{"compound": "Be1 Mn1 Te2", "space_group": "Cm, No. 8", "method": "r²SCAN", "remark": "not the ground state", "volume [A^3/atom]": 27.0}
{"compound": "Ga4 N1 P2 Sb1", "space_group": "Cm, No. 8", "method": "GGA-PBEsol", "volume [A^3/atom]": 19.7}
{"compound": "Al1 Co2 Cu3 Ni6", "space_group": "Immm, No. 71", "method": "EAM (force field)", "volume [A^3/atom]": 11.5}
{"compound": "Cu5 Pt1", "space_group": "P2/m, No. 10", "method": "MEAM (force field)", "volume [A^3/atom]": 12.5}
{"compound": "MoCoRhCu", "space_group": "I-4m2", "method": "HSE03", "volume [A^3/atom]": 12.6}
{"compound": "Bi1 Lu1 O2", "space_group": "R-3m, No. 166", "method": "vdW-DF-cx", "volume [A^3/atom]": 17.6}
{"compound": "Au4 Cu5 Ti1", "space_group": "C2/m, No. 12", "method": "GGA-PBEsol", "volume [A^3/atom]": 14.1}
{"compound": "Ge1 Ti3", "space_group": "Cmcm, No. 63", "method": "GGA-PBEsol", "volume [A^3/atom]": 15.5}
{"compound": "Ga5InSb4As2", "space_group": "P1", "method": "r²SCAN", "volume [A^3/atom]": 27.7}
{"compound": "Pt3Cu4Al", "space_group": "R3m", "method": "EAM (force field)", "volume [A^3/atom]": 13.7}
{"compound": "Mg8 Nb1 O18 Ta3", "space_group": "P3, No. 143", "method": "GGA-PBEsol", "volume [A^3/atom]": 10.8}
{"compound": "Bi2 Cs1 Rb1 S4", "space_group": "C2, No. 5", "method": "PET-MAD-S 1.6 (machine-learned potential)", "volume [A^3/atom]": 36.2}
{"compound": "Br2 Fr3 H1", "space_group": "P-3m1, No. 164", "method": "PET-MAD-S 1.6 (machine-learned potential)", "volume [A^3/atom]": 43.3}
{"compound": "Cd4ZnS4Te", "space_group": "R3m", "method": "r2SCAN+D3(BJ)", "volume [A^3/atom]": 25.5}
{"compound": "Co4AsP3S4", "space_group": "Cm", "method": "GGA-PBEsol", "volume [A^3/atom]": 13.3}
{"compound": "CaPd2In7", "space_group": "I4/mmm", "method": "r²SCAN", "volume [A^3/atom]": 23.2}
{"compound": "C2 Ge1 Nb6 Sn1", "space_group": "Amm2, No. 38", "method": "PET-OMat-S (machine-learned potential)", "volume [A^3/atom]": 15.8}
{"compound": "VSn4Se10", "space_group": "C2/m", "method": "rVV10", "volume [A^3/atom]": 25.8}
{"compound": "B3 Co6 Ge1 Hf3 Si2", "space_group": "Fmm2, No. 42", "method": "GGA-PBEsol", "remark": "doubtful: it relaxed to a cell whose proportions differ from the given one's by over 8%", "volume [A^3/atom]": 11.5}
{"compound": "Mg3 Si2", "space_group": "P43212, No. 96", "method": "r²SCAN", "volume [A^3/atom]": 18.7}
{"compound": "InGaSSe", "space_group": "Pmn21", "method": "GGA-PBEsol", "volume [A^3/atom]": 22.7}
{"compound": "Ag1 C1 N1 S1", "space_group": "C2/c, No. 15", "method": "GGA-PBEsol", "volume [A^3/atom]": 17.2, "measured": "volume = 17.71 Å³/atom (diffraction)"}
{"compound": "As5 B1 Ga2 In2", "space_group": "Cm, No. 8", "method": "MACE-MPA-0 (machine-learned potential)", "volume [A^3/atom]": 23.9}
{"compound": "ZrTeS4", "space_group": "C2/m", "method": "PET-MAD-S 1.6+D3(BJ) (machine-learned potential)", "volume [A^3/atom]": 23.7}